Computed values

Sr₂ZnO₃ (Cmc2₁, No. 36)
functional: hybrid DFT (HSE06)
cell volume per atom: 17 Å³/atom

W₂B (I4/mcm, No. 140)
functional: DFT (r2SCAN)
cell volume per atom: 12 Å³/atom
expt.: volume 12.26 Å³/atom (diffraction)

Bi₇CdGe₈Te₂₀ (P3m1, No. 156)
functional: r²SCAN+D4
cell volume per atom: 31 Å³/atom

Cu₂CdGeSeS₃ (Pmn2₁, No. 31)
functional: hybrid DFT (HSE06)
cell volume per atom: 21 Å³/atom

TlCa₁₂Bi₇Ge₁₂O₄₈ (R3̄, No. 148)
functional: r²SCANh
cell volume per atom: 13 Å³/atom

Nb3Se2 (I4/mmm)
functional: optB86b-vdW
cell volume per atom: 19 Å³/atom

Mn5Cd2Si (I4/mmm)
functional: DFT (r2SCAN)
cell volume per atom: 16 Å³/atom

HgAl2Te4 (I-4)
functional: r²SCAN+rVV10
cell volume per atom: 32 Å³/atom

Ta₇Mo₅ (P4/mmm, No. 123)
functional: DFT (r2SCAN)
cell volume per atom: 17 Å³/atom

SnGe₇ (P4̄3m, No. 215)
functional: DFT (r2SCAN)
cell volume per atom: 24 Å³/atom

MgTeO4 (P21/c)
functional: r²SCAN+rVV10
cell volume per atom: 11 Å³/atom

TiV₂O₄ (Fd3̄m, No. 227)
functional: hybrid DFT (HSE06)
cell volume per atom: 11 Å³/atom